Computed values

At the DFT (PBEsol) level, In₃Ga₂P₂As₃ [Imm2] (biaxial ε∥ = -2.4%, (010) plane) shows a cell volume per atom of 24.0 Å^3/atom.

According to DFT (PBEsol), V₈Ni [I4/mmm] has a cell volume per atom of 12.6 Å^3/atom.

According to TM, Föppl-structure lithium peroxide (starting from the P63/mmc structure) has a cell volume per atom of 7.9 Å^3/atom. In experiments on it, the volume is 8.47 Å³/atom (diffraction).

At the MACE-MPA-0 (machine-learned potential) level, B20 PtAl [P2₁3] ([110] axis strained uniaxially by +0.5%) shows a cell volume per atom of 14.7 Å^3/atom.

According to MACE-MPA-0+D3(BJ) (machine-learned potential), Zn₂CdO₃ [Cmc2₁] has a cell volume per atom of 13.4 Å^3/atom.

According to HSE12s, BaYFe₂O₅ [P4/mmm] (remark: not the ground state) has a cell volume per atom of 12.7 Å^3/atom. In the lab, it shows a volume of 12.95 Å³/atom (diffraction).

At the DFT (r2SCAN) level, Pb₂CdBi₂ [I4/mmm] (remark: doubtful: it relaxed to a cell whose proportions differ from the given one's by over 8%) shows a cell volume per atom of 37.5 Å^3/atom.

At the DFT (PBEsol) level, Ti₂TaC [P6₃/mmc] shows a cell volume per atom of 13.9 Å^3/atom.

At the DFT (r2SCAN) level, Rb3TaTe4 [I-43m] (+2.4% biaxial strain in the (001) plane) shows a cell volume per atom of 45.4 Å^3/atom.

At the CHGNet 0.3.0 (machine-learned potential) level, Ba₂ScBiN₆ [P4/mmm] shows a cell volume per atom of 16.6 Å^3/atom.

According to BEEF-vdW, Si₃C₂Sn [P3m1] has a cell volume per atom of 15.6 Å^3/atom.

At the DFT (PBEsol) level, Ba₈Sn₃GeP₈ [P1] (biaxial ε∥ = -2.4%, (001) plane) shows a cell volume per atom of 29.1 Å^3/atom.

According to DFT (r2SCAN), Pb₂IrBiO₆ [R-3] has a cell volume per atom of 14.5 Å^3/atom.

At the DFT (PBEsol) level, ZrPd₂In₅ [I4/mmm] shows a cell volume per atom of 19.5 Å^3/atom.

According to DFT (r2SCAN), Ta₂WSiC₄ [P3m1] has a cell volume per atom of 12.9 Å^3/atom.

At the rigid-ion Morse (force field) level, B1 zinc oxide ([001] axis strained uniaxially by +0.75%) shows a cell volume per atom of 9.1 Å^3/atom. Experiment gives unstrained ZnO (P63mc) a volume of 11.80 Å³/atom (diffraction).